Simulation summary

1. BaCo2Sn2 (I4/mmm): PBEsol volume 22.0 Å³/atom
2. Zn2YCa (Fm-3m, no. 225): r2SCAN density 4.663 g/cm³, mean distance to the nearest neighbour 3.109 Å, lattice constant a 7.179 Å, mean distance from the Zn site to its 8 nearest neighbours 3.109 Å
3. Ag4PdY (F-43m, no. 216): BLYP volume 20.7 Å³/atom
4. Ru4FeMnV2 (I4/mmm, no. 139): PBEsol lowest optical phonon at the zone centre (negative if imaginary) 53.90 cm⁻¹
5. CdZnMg2Li4As4 (I-42m, no. 121): r2SCAN hole mass (harmonic mean over directions) 0.245 m_e, highest zone-centre vibration of the computed cell 392.3 cm⁻¹, energy of mixing from Li2MgZnAs2 and Li2MgCdAs2 in the P-4m2 structure -0.205 meV/atom
6. B3N2P (I-4m2, no. 119): GAM (remark: without LO-TO splitting) top optical phonon 1043 cm-1
7. VRh (P2/m), +2% biaxial strain in the (001) plane: HSE06 theoretical band gap 0.00 eV
8. CrB-type CaSi (Cmcm), -3% uniaxial strain along [100]: TPSS volume 23.3 Å³/atom; vs measured: unstrained CaSi (Cmcm): volume = 24.22 Å³/atom (diffraction)